Calculated properties

CsYS2 [#166] by DFT-r2SCAN -> atomic volume 29 Å^3/atom
ScInAl2N4 [#166], -2.4% isotropic strain within the (0001) plane by DFT (LDA) -> atomic volume 9 Å^3/atom
TiTa2Mn [#123] by SevenNet-l3i5 (machine-learned potential) -> atomic volume 16 Å^3/atom
Ga2Al2BP5 [#160] by GFN1-xTB (tight binding) -> atomic volume 20 Å^3/atom
Pt2S3Se [#6] by r2SCAN+rVV10 -> atomic volume 19 Å^3/atom
Y4S [R-3m] by DFT-PBEsol -> atomic volume 28 Å^3/atom
CdGeN2 [#122] by PET-OMat-S (machine-learned potential) -> atomic volume 14 Å^3/atom
Cs2Li2SeTe [#99] by DFT-PBEsol -> atomic volume 31 Å^3/atom
FePtNi10 [#12], -0.8% uniaxial strain parallel to [010] by DFT-PBEsol -> atomic volume 11 Å^3/atom
Ba2PbF6 [#71] by r2SCAN+rVV10 -> atomic volume 19 Å^3/atom
SrN6 [#70] by optPBE-vdW -> atomic volume 15 Å^3/atom
2H-BaNiO3 [P63/mmc], -0.75% biaxial strain in the (10-10) plane by DFT-PBEsol -> atomic volume 13 Å^3/atom [measured: unstrained BaNiO3 (P63/mmc): volume = 13.20 Å³/atom (diffraction)]
L10 AuCu [P4/mmm] by HSEsol -> atomic volume 14 Å^3/atom [measured: volume = 14.39 Å³/atom (diffraction)]
CaMg2Ag3 [#123] by DFT-PBEsol -> atomic volume 20 Å^3/atom
K4Ca2Cd2Bi3Sb [#42] by HISS -> atomic volume 36 Å^3/atom
CuInAu2Sn2 [#160] by HSEsol -> atomic volume 22 Å^3/atom